r2SCAN predicts that Re5B7 (P-6m2, #187) (non-spin-polarized) has a volume of 9.8 Å³/atom.

PBEsol predicts that hafnium nitride (HfN) (R-3m, #166) has a volume of 11.4 Å³/atom. In experiments on HfN (Fm-3m), the volume is 11.53 Å³/atom (diffraction).

r²SCAN+rVV10 predicts that Mn2InTiTe5 (P1, #1) has a volume of 30.8 Å³/atom.

LAK gives RuSbO4 (I4_1md, #109) a volume of 11.6 Å³/atom.

r2SCAN gives Ba2O(O2) (P4/nmm, #129) a volume of 18.5 Å³/atom.

r2SCAN predicts that Ca3MoO5 (C2/c, #15) has a volume of 13.0 Å³/atom.

r²SCAN+rVV10 predicts that C3Sb5As (C2/m, #12) has a volume of 22.7 Å³/atom.

r2SCAN predicts that TiTa2Si2N6 (R-3m) has a volume of 10.5 Å³/atom.

r2SCAN predicts that Ti3PbN (Pm-3m, #221) has a volume of 15.2 Å³/atom.

PBEsol predicts that Li2VMo3N6 (Cm, #8) has a volume of 9.0 Å³/atom.

r2SCAN predicts that HfTi2O6 (C2/m, #12) has a volume of 11.4 Å³/atom.

r²SCAN+rVV10 gives La2GaSb3 (Pnma, #62) (non-spin-polarized) a volume of 30.0 Å³/atom.

r²SCAN+rVV10 gives Sn3Se5 (P21/m) a volume of 26.8 Å³/atom.

r²SCAN+U+rVV10 predicts that Mn2VI6 (Pnnm) has a volume of 32.9 Å³/atom.

r2SCAN gives Ba3SrO3 (P-1, #2) a volume of 30.0 Å³/atom.

r²SCAN+U+rVV10 predicts that vanadium pentafluoride (VF5) (P2_1, #4) (non-spin-polarized) has a volume of 13.6 Å³/atom. When VF5 (Pnma) is measured, the volume is 14.16 Å³/atom (diffraction).